With HSE06, we obtain for Sc2Hf4AsP [C2/m] (2 + 2 superlattice) a volume of 20 Å3/atom.

Calculations on cobalt palladium indium antimonide (CoPd$_2$InSb) [P-6m2, #187] with PBEsol yield a volume of 17 Å3/atom.

With HSE06+D3, we obtain for ordered GeIn$_{0.5}$Ga$_{0.5}$BiSe [P3m1, #156] ((1,1) superlattice) a volume of 30 Å3/atom.

With HSE06, we obtain for Y4GePTe2 [Cmmm] a volume of 27 Å3/atom.

With PET-OMat-S (machine-learned potential), we obtain for TiO$_2$ (titanium(IV) oxide) [I4$_1$/amd, #141] a volume of 25 Å3/atom. Experimentally, TiO2 (P42/mnm) has a volume of 10.40 Å³/atom (diffraction).

With r2SCAN, we obtain for V4Mo2MnFe [Pmm2] (remark: doubtful: the cells may be in different spin or electronic states, so their differences needn't come from the stated change) a volume of 13 Å3/atom.

Calculations on HfBiSb [Pma2] (2 + 2 superlattice) with r2SCAN yield a volume of 26 Å3/atom.

With MACE-MPA-0 (machine-learned potential), we obtain for Pb2CdSnS4 [P2/m] a volume of 25 Å3/atom.

With r2SCAN, we obtain for Ti$_3$Al (trititanium aluminide) [P6$_3$/mmc, #194] a volume of 17 Å3/atom. In experiments on it, the volume is 16.72 Å³/atom (300 K, diffraction).

With r2SCAN-L, we obtain for ReGaSi [P4/nmm] a volume of 14 Å3/atom.

With r2SCAN+D3(BJ), we obtain for titanium aluminum oxide (Ti$_2$AlO) [P6$_3$/mmc, #194] a volume of 13 Å3/atom.

With r2SCAN, we obtain for ordered Ta$_{0.5}$Nb$_{0.5}$Al$_3$ [P4/mmm, #123] ((1,1) superlattice) a volume of 16 Å3/atom.

With PBEsol, we obtain for ruthenium bismuth antimonide (Ru$_2$BiSb) [P2$_1$/c, #14] ((2,2) superlattice) a volume of 19 Å3/atom.

With r2SCAN, we obtain for ScHfRuCo [P4mm] a volume of 16 Å3/atom.

With PET-MAD-S 1.6 (machine-learned potential), we obtain for silver copper iodide (AgCu$_2$I$_4$) [P-42m, #111] a volume of 32 Å3/atom.

With r2SCAN, we obtain for silver copper bromide (AgCu$_2$Br$_4$) [P-42m, #111] a volume of 27 Å3/atom.

With AM05, we obtain for titanium aluminum boride (TiAlB$_4$) [P6/mmm, #191] ((1,1) superlattice) a volume of 8 Å3/atom.

With PBEsol, we obtain for ordered Mg$_{0.75}$Zn$_{0.25}$Se$_{0.25}$S$_{0.25}$Te$_{0.5}$ [Pm, #6] ((2,2) superlattice) a volume of 27 Å3/atom.

Calculations on Zr8Cu2AsP [P422] (1 + 1 superlattice) with PET-OMat-S (machine-learned potential) yield a volume of 19 Å3/atom.

With PET-MAD-S 1.6 (machine-learned potential), we obtain for PbZnSbF [P4/nmm] a volume of 22 Å3/atom.

Calculations on NbVCr4 [Pmma] (2 + 2 superlattice) with r2SCAN yield a volume of 13 Å3/atom.

With PBEsol, we obtain for lithium cobalt iridium silicide (LiCoIrSi) [R-3m, #166] ((2,2) superlattice) a volume of 11 Å3/atom.

With PBEsol, we obtain for potassium gold aluminum oxide (KAuAl$_2$O$_4$) [P-3m1, #164] ((2,2) superlattice) a volume of 11 Å3/atom.

Calculations on InCrFBr$_2$ [P4/mmm, #123] with CHGNet 0.3.0 (machine-learned potential) yield a volume of 26 Å3/atom.